{"compound": "α-SeO₂", "experiment": "a = 8.335, c = 5.06 Å (173 K, diffraction), density 4.161 g/cm³ (downeyite, X-ray)", "method": "r2SCAN+D3(BJ)", "a-axis length [Å]": 8.329, "c-axis lattice parameter [Å]": 5.073, "density [g/cm3]": 4.189, "average nearest-neighbor distance [Å]": 1.687}
{"compound": "MgAuF₄", "space_group": "No. 14", "method": "r2SCAN", "mean atomic volume [A^3/atom]": 12.4}
{"compound": "AuIrS₂", "space_group": "No. 166", "method": "HSE06", "theoretical E_g (direct) [eV]": 2.533}
{"compound": "PtS", "space_group": "No. 131", "system": "at 6 GPa", "experiment": "PtS (tetragonal, B17, P42/mmc): band gap 0.64 eV (polycrystal, thermal gap, p-type)", "method": "HSEsol", "theoretical E_g (direct) [eV]": 1.762}
{"compound": "MgY₂O₄", "space_group": "No. 74", "method": "r2SCAN", "mean atomic volume [A^3/atom]": 14.0}
{"compound": "Cd₃ZnSe₃Te", "space_group": "No. 8", "system": "-0.75% uniaxial strain along [100]", "method": "r2SCAN", "strain-induced change in total energy [meV atom⁻¹]": 0.244, "σ_uniaxial (tensile > 0) [GPa]": -0.364}
{"compound": "Ni₂PtAg₃Bi₆", "space_group": "No. 148", "method": "optB88-vdW", "N(E) within ~0.4 eV of E_F [states/eV per atom]": 0.404}
{"compound": "VB₂", "space_group": "No. 166", "system": "+1.6% uniaxial strain along [0001], other dimensions held", "method": "r2SCAN", "lowest q = 0 optical phonon frequency ν_opt (minus sign if imaginary) [cm^-1]": 273.1}